DFT results

1. bixbyite In2O3 (Ia-3), Lu substituting for In (site 1 of 2), 1 in 16: DFT-LDA calculated max. energy gap near E_F 1.173 eV, calculated energy gap between occupied and unoccupied states 1.173 eV [observed: undoped In2O3 (bixbyite, Ia-3): band gap = 2.7 eV (indirect, from optical absorption, approximate)]
2. MgCdZnSe3 (P3m1), In substituting for Zn (site 2 of 2), 1 in 6: r2SCAN+D3(BJ) (remark: doubtful: the moment doesn't fit the electron count, so bands are partly filled on this k-mesh) calculated max. energy gap near E_F 1.102 eV, calculated energy gap between occupied and unoccupied states 0.000 eV
3. brownmillerite-type Sr2In2O5: optB88-vdW calculated max. energy gap near E_F 1.015 eV, calculated energy gap between occupied and unoccupied states 1.015 eV
4. Cd3Zn4Se7 (R3, No. 146), indium incorporated on the cadmium sublattice, 1-in-6 replacement: DFT-LDA calculated max. energy gap near E_F 0.471 eV, calculated energy gap between occupied and unoccupied states 0.000 eV
5. TiS3, neutral titanium on the sulfur site (3-fold site) in a sheet, calculated in a cell of 32 atoms: HSE calculated max. energy gap near E_F 0.594 eV, calculated energy gap between occupied and unoccupied states 0.594 eV
6. Pb2SSe (Pm, No. 6), bromine incorporated on the sulfur sublattice (site 2 of 3), 1-in-6 replacement: HSE calculated max. energy gap near E_F 0.743 eV, calculated energy gap between occupied and unoccupied states 0.000 eV [observed: undoped PbS0.5Se0.5 (alloy, Fm-3m): band gap = 0.33 eV (300 K)]
7. PbTi2SnO6 (Amm2, No. 38), neutral hydrogen interstitial, calculated in a cell of 30 atoms: DFT-LDA calculated max. energy gap near E_F 1.478 eV, calculated energy gap between occupied and unoccupied states 0.000 eV
8. SrCuTeF (P4/nmm, No. 129), yttrium incorporated on the strontium sublattice, 12.5% Y substitution: HSE calculated max. energy gap near E_F 2.223 eV, calculated energy gap between occupied and unoccupied states 0.000 eV